First-principles data

| Formula | Symmetry | Case | Method | Remark | Result | lab value |
|---|---|---|---|---|---|---|
| Pd2TeSe6(11-20) slab | #162 | 6.7 Å film | HSE12s | doubtful: it includes the strain energy of another functional's geometry | surface energy -0.11 J/m² | - |
| MgHg2Se3(010) slab | #44 | 12.9 Å film | GW (G0W0@r2SCAN) | - | theoretical band gap 2.00 eV | - |
| Hf2Co2Au | #127 | - | PET-OMat-S (machine-learned potential) | without LO-TO splitting | highest zone-center phonon frequency 232 cm⁻¹ | - |
| TiV2 | I4/mmm | (110) surface, 8.6 Å film | r2SCAN meta-GGA | - | surface energy 2.34 J/m² | - |
| Ge2PtS2Te2 | C2/m | sheet, 2 layers | rVV10 | - | theoretical band gap 0.34 eV | - |
| La2NiGa10 | I4/mmm | (101) surface, 4.2 Å film | r2SCAN meta-GGA | - | density of states within about 0.2 eV of the Fermi level 0.352 states/eV per atom | - |
| CoPt9Pd2 | #123 | - | r2SCAN+rVV10 | not the ground state | density of states within about 0.4 eV of the Fermi level 1.205 states/eV per atom; spin polarisation near the Fermi level -10.02 %; largest spin moment on one atom 2.330 μB | - |
| Ag2Al5 | #139 | neutral nitrogen interstitial, 35-atom cell, Ag-rich | DFT (PBEsol) | - | formation energy -1.10 eV | - |
| wurtzite InAs | P63mc | Ru substituting for In, 5.56% Ru | HSE06 hybrid DFT | - | theoretical widest gap near the Fermi level 0.742 eV; theoretical gap between filled and empty levels 0.000 eV | InAs (wurtzite, P63mc): band gap 0.44 eV (nanostructure, 300 K, polarized photocurrent spectroscopy) |
| Ca3Ag6SnSi5 | #42 | - | HSE06 hybrid DFT | - | theoretical band gap 0.00 eV | - |
| Pt2CuZn(11-20) slab | #166 | 8.3 Å film | HSE06 hybrid DFT | - | work function 4.77 eV | - |
| Zr2RuPt3Si4 | P-4m2 | - | r2SCAN meta-GGA | - | density of states within about 0.4 eV of the Fermi level 0.317 states/eV per atom | - |
| Ir2CoAl(11-20) slab | #156 | 8.1 Å film | DFT-LDA | - | net magnetic moment 0.25 μB per atom | - |
| Rb2NaMnO4 | #11 | - | r2SCAN meta-GGA | - | net magnetic moment 0.25 μB per atom | - |
| Cs2CdAsH(100) slab | #11 | 21.7 Å film | PET-OMat-S+D3(BJ) (machine-learned potential) | - | surface energy 0.16 J/m² | - |
| Zr2TiS4Se2 | #8 | neutral missing sulfur atom (site 4 of 4), 36-atom cell | rVV10 | doubtful: it relaxed to a cell whose proportions differ from the given one's by over 8% | net spin moment of the cell 1.915 μB; largest spin moment on one atom 0.324 μB | - |
| alpha-BaCu2S2 | - | neutral missing sulfur atom (site 2 of 2), 40-atom cell, from the pure elements | r2SCAN+D4 | - | formation energy 3.65 eV | - |
| ordered ScZr0.5Ti1.5MnP2 | #8 | - | r2SCAN meta-GGA | doubtful | formation energy -1.05 eV per atom | - |
| CaPS3 | - | neutral missing phosphorus atom in a sheet, 40-atom cell, from the pure elements | r2SCAN meta-GGA | - | formation energy 4.31 eV | - |
| Sc2V2AsP3O16 | #8 | - | HSE06 hybrid DFT | doubtful: it includes the strain energy of another functional's geometry | energy of mixing from ScVP2O8 and ScVAs2O8 in the C2/m structure 6.016 meV/atom | - |
| Ba2GeO2S2(010) slab | #11 | 9.2 Å film | r2SCAN meta-GGA | - | electron affinity 2.40 eV | - |
| Nb4TeSe3S4 | Pm | - | HSE06+D3(BJ) | doubtful: it includes the strain energy of another functional's geometry | formation energy -0.99 eV per atom | - |
| 211 MAX phase Hf2AlC(10-10) slab | - | 5.6 Å film | PET-MAD-S 1.6 (machine-learned potential) | - | surface energy 2.48 J/m² | - |
| CsMgBr3(10-10) slab | #194 | 19.6 Å film | DFT (PBEsol) | - | surface energy 0.09 J/m² | - |
| ordered In0.75Al0.25P0.75As0.25 | #8 | neutral indium-on-phosphorus antisite defect (site 1 of 2), 32-atom cell, from the pure elements | DFT (PBEsol) | doubtful | formation energy 2.73 eV | - |
| monoclinic Gd2O3 | #12 | substitutional arsenic on the oxygen site (site 3 of 5), 1 in 18 | DFT (PBEsol) | - | theoretical widest gap near the Fermi level 1.619 eV; theoretical gap between filled and empty levels 0.000 eV | Gd2O3 (C2/m): optical gap 5.1 eV (roughly, at an unstated temperature, by electron energy-loss spectroscopy, on a thinned polycrystal) |
| theta-Al2O3 | - | substitutional rhenium on the aluminum site (4-fold site), 1 in 12 | PBEsol0 | - | theoretical widest gap near the Fermi level 3.568 eV; theoretical gap between filled and empty levels 3.568 eV; net spin moment of the cell 2 μB; largest spin moment on one atom 1.767 μB | undoped Al2O3 (θ, C2/m): band gap 7.4 eV |
| B3 BeSe | - | substitutional gold on the beryllium site, 1 in 27 | r2SCAN meta-GGA | - | theoretical widest gap near the Fermi level 2.464 eV; theoretical gap between filled and empty levels 0.000 eV | undoped BeSe (adamantine, F-43m): band gap 4.3 eV (300 K) |
| InGa4As2Sb3 | I-4m2 | - | MACE-MPA-0 (machine-learned potential) | - | lowest optical phonon at the zone centre (negative if imaginary) 39.84 cm⁻¹ | - |
| Cs2NbSeCl5 | #107 | - | DFT (PBEsol) | - | lowest optical phonon at the zone centre (negative if imaginary) 39.77 cm⁻¹ | - |
| MgZn2SnSe4 | #121 | - | r2SCAN meta-GGA | doubtful: the cell is unstable against strain in DFT | elastic constant C11 59.63 GPa; elastic constant C12 45.23 GPa; elastic constant C13 44.69 GPa; elastic constant C33 68.04 GPa; elastic constant C44 -38.71 GPa | - |
| Pt3ZnPb2 | #63 | - | r2SCAN meta-GGA | - | density of states within about 0.4 eV of the Fermi level 0.350 states/eV per atom; shear modulus (Hill average) 31.35 GPa; Young's modulus (Hill average) 86.03 GPa; Poisson's ratio (Hill average) 0.372; longitudinal speed of sound in a polycrystal 3.240 km/s; transverse speed of sound in a polycrystal 1.462 km/s | - |